Calculated properties

La2Sc2Sn2N (I4/mmm) | MS-PBEl | calculated band gap 0.00 eV
cubic ordered Hf0.5Zr0.5Mn2 (No. 216) | PBEsol+DMFT | calculated band gap 0.00 eV
tetragonal Y2HfGa5 (No. 107) | HSE06 hybrid DFT | calculated band gap 0.00 eV
MnCoRhSn (Pmmm) | PBEsol+SOC | calculated band gap 0.00 eV
AlMo4 (I4/m) | mBEEF | calculated band gap 0.00 eV
hexagonal LaCu2Ag3 (No. 191), lattice parameters set to LaPt2Ag3 values | HSE06 hybrid DFT | calculated band gap 0.00 eV
orthorhombic Pt2NiGe (No. 69) | DFT-LDA | calculated band gap 0.00 eV
InGaSe2 (C2/c) | GW (G0W0@r2SCAN) | calculated band gap 1.14 eV
tetragonal TiPtAg (No. 129) | HSE12s | calculated band gap 0.00 eV
21R-SiC (R3m), +2.4% uniaxial strain along [1-100] | r2SCAN+rVV10 | calculated band gap 2.01 eV [measured: unstrained SiC (21R, R3m): band gap = 2.86 eV (4.2 K, indirect, exciton gap (exciton binding energy not added))]
AgAlSe2O8 (C2/m) | r2SCAN0 | calculated band gap 4.90 eV
tetragonal CdSe (No. 136) | HSE12 | calculated band gap 1.97 eV [measured: CdSe (wurtzite, P63mc): band gap = 1.75 eV (298 K)]
Cd2In2O5 (R3m), on the lattice of Zn2In2O5 | HSE06 hybrid DFT | calculated band gap 1.93 eV
trigonal Zn2SCl2 (No. 164) | TASK | calculated band gap 2.71 eV
SrPbO2 (P4mm) | HSE06 hybrid DFT | calculated band gap 1.99 eV
rhombohedral ordered Cd0.25Mg0.75S (No. 166) | HSE06 hybrid DFT | calculated band gap 2.88 eV
cubic K2NiF6 (No. 225) | DD-RSH-CAM | calculated band gap 8.25 eV
monoclinic Ca2SnTe2Se (No. 12) | HSE06 hybrid DFT | calculated band gap 1.47 eV
triclinic GePb2SiC3Sn (No. 1) | DFT (PBEsol) (remark: doubtful: the gap is so narrow that the bands may be crossed or inverted) | calculated band gap 0.14 eV
trigonal Ba2CaH6 (No. 164) | HSE06 hybrid DFT | calculated band gap 3.07 eV
monoclinic BeCdSe2 (No. 5) | HSE06 hybrid DFT | calculated band gap 2.50 eV
monoclinic Mg2ScNbO6 (No. 12) | HSE06 hybrid DFT | calculated band gap 4.14 eV
orthorhombic WCoPt (No. 44), +2% axial strain in the [010] direction | HSE06 hybrid DFT | calculated band gap 0.00 eV
monoclinic Ge2SO3 (No. 8) | HSE06 hybrid DFT | calculated band gap 2.02 eV
rhombohedral ordered Ga0.2Al0.8N (No. 160), pressurized to 4 GPa | mBJ | calculated band gap 4.29 eV
CsRbS2 (Imm2) | DFT (PBEsol) | calculated band gap 1.73 eV
hexagonal Mg3N2 (No. 194), (0001) biaxial strain, ε∥ = +3%, ε⊥ = 0 | PBEsol+D3(BJ) | calculated band gap 1.16 eV [measured: unstrained Mg3N2 (Ia-3): band gap = 2.8 eV]
orthorhombic ordered Sn0.75Ge0.25O2 (No. 65) | EV93 | calculated band gap 1.45 eV
triclinic MgCd2Hg2O5 (No. 1) | ωB97X | calculated band gap 5.32 eV
rhombohedral ordered GaSe0.5S0.5 (No. 160), -1% axial strain in the [1-100] direction | HSE06+D3(BJ) | calculated band gap 1.82 eV
YScAg4 (C2/m), +0.5% biaxial strain in the (010) plane | DFT (PBEsol) | calculated band gap 0.00 eV
orthorhombic CaRhAg (No. 74) | r2SCAN+rVV10 | calculated band gap 0.00 eV